{"compound": "intermetallic YFe₂Al", "space_group": "Pmma", "method": "r2SCAN meta-GGA", "remark": "not an altermagnet", "current spin polarization along the optimal direction [%]": 0.00, "largest altermagnetic band splitting [eV]": 0.00, "mean altermagnetic band splitting [eV]": 0.000}
{"compound": "Li₂S₂O₇", "space_group": "Pnma", "method": "GW (G0W0@r2SCAN)", "theoretical electronic band gap [eV]": 10.02}
{"compound": "iron cobalt silicide (FeCoSi)", "space_group": "Pnma", "system": "(101) surface", "method": "r2SCAN meta-GGA", "surface energy σ [J m-2]": 1.84}
{"compound": "intermetallic Y₆Ir₅ (100) surface", "space_group": "Immm", "method": "r2SCAN meta-GGA", "surface energy σ [J m-2]": 1.45}
{"compound": "tetragonal Nb₅Ge₃ (211) surface", "method": "r2SCAN meta-GGA", "work function Φ [eV]": 4.26}
{"compound": "Zn5TeSe4", "space_group": "P3m1", "method": "r2SCAN+rVV10", "ρ [g cm⁻³]": 5.43, "decomposition energy ΔEd (compound minus competing phases) [meV/atom]": 24, "crystal binding energy relative to isolated atoms [eV/atom]": 2.92}
{"compound": "intermetallic CaLa₂Bi₂", "space_group": "P4/mbm", "method": "r2SCAN meta-GGA", "volume per atom [Å3/atom]": 34.3}
{"compound": "L10 CuAu", "space_group": "P4/mmm", "method": "r2SCAN meta-GGA", "E_f [eV/atom]": -0.06, "lab value": "formation enthalpy = -18 kJ/mol, or -0.0932 eV per atom (at 320 K, by liquid tin solution calorimetry)"}
{"compound": "intermetallic MnCuAl₂", "space_group": "P4/mmm", "method": "r2SCAN meta-GGA", "E_f [eV/atom]": -0.28}
{"compound": "Pd(AsF6)2", "space_group": "P-1", "method": "HSE06 hybrid DFT", "theoretical minimum direct band gap [eV]": 4.30}
{"compound": "NaGaP", "space_group": "C2/m", "method": "HSE06 hybrid DFT", "theoretical electronic band gap [eV]": 1.05}
{"compound": "sodium lanthanum ruthenium hydride (NaLaRuH₆)", "space_group": "F4̄3m", "method": "r2SCAN meta-GGA", "net magnetic moment μ [μ_B/atom]": 0.00}
{"compound": "TbMn2Ge2", "space_group": "I4/mmm", "system": "(112) surface", "method": "r2SCAN meta-GGA", "surface energy σ [J m-2]": 1.27}
{"compound": "barium manganese oxide (Ba₃Mn₂O₈)", "space_group": "R3̄m", "method": "HSE06 hybrid DFT", "theoretical minimum direct band gap [eV]": 3.74, "ρ [g cm⁻³]": 5.32, "decomposition energy ΔEd (compound minus competing phases) [meV/atom]": 4, "lab value": "density = 5.25 g/cm³"}
{"compound": "GaSiO3", "space_group": "P-31m", "system": "(2-1-12) surface", "method": "r2SCAN meta-GGA", "surface energy σ [J m-2]": 1.30}
{"compound": "tin selenide (Sn₅Se₆)", "space_group": "C2/m", "system": "(101̄) surface", "method": "r2SCAN meta-GGA", "surface energy σ [J m-2]": 0.19}
{"compound": "Sc₂TeSe₂", "space_group": "Fddd", "method": "r2SCAN meta-GGA", "E_f [eV/atom]": -1.78}
{"compound": "intermetallic TiNbIr₂", "space_group": "I4/mmm", "method": "r2SCAN meta-GGA", "ρ [g cm⁻³]": 14.11, "decomposition energy ΔEd (compound minus competing phases) [meV/atom]": 87, "crystal binding energy relative to isolated atoms [eV/atom]": 7.05, "total density of states (TDOS) at EF [per eV per atom]": 0.82}
{"compound": "Na₂Sn(BO₃)₂", "space_group": "R3̄", "method": "r2SCAN meta-GGA", "E_f [eV/atom]": -2.30}
{"compound": "calcium nickel boride (CaNi₁₂B₆)", "space_group": "R3̄m", "method": "r2SCAN meta-GGA", "modulus of elasticity in shear [GPa]": 104.5, "Young's modulus (Y) [GPa]": 266}
{"compound": "titanium vanadium oxide (Ti₁₅VO₂₄)", "space_group": "P1", "system": "(111̄) surface", "method": "r2SCAN meta-GGA", "surface energy σ [J m-2]": 1.28}
{"compound": "indium tin antimonide (InSn₂Sb)", "space_group": "I4̄2d", "method": "r2SCAN+rVV10", "net magnetic moment μ [μ_B/atom]": 0.00}
{"compound": "intermetallic Au₇CdAl₂ (112) surface", "space_group": "I4/mmm", "method": "r2SCAN meta-GGA", "surface energy σ [J m-2]": 0.84}
{"compound": "FeSi-type RuSi", "method": "HSE06 hybrid DFT", "theoretical electronic band gap [eV]": 0.74, "lab value": "band gap = 0.31 eV (activated resistivity)"}